Simulation summary

## B2 RuZr
r2SCAN+rVV10 results
unit-cell parameter a: 3.250 Å
measured: a = 3.25 Å (CsCl type)

## LiV$_3$O$_8$ (lithium trivanadate) (P2$_1$/m)
SCAN results
unit-cell parameter a: 6.658 Å
lattice constant b: 3.542 Å
cell parameter along the c axis: 11.699 Å
lattice angle β: 104.58 deg

## CsCl-type thallium(I) bromide
vdW-DF2 results
unit-cell parameter a: 4.153 Å
measured: a = 3.97 Å (cubic)

## α-germanium monosulfide
rVV10 results
unit-cell parameter a: 10.762 Å
lattice constant b: 3.726 Å
cell parameter along the c axis: 4.412 Å
measured: a = 10.494, b = 3.642, c = 4.305 Å (orthorhombic layered, single crystal, 300 K, single-crystal XRD, on the paper's own axes)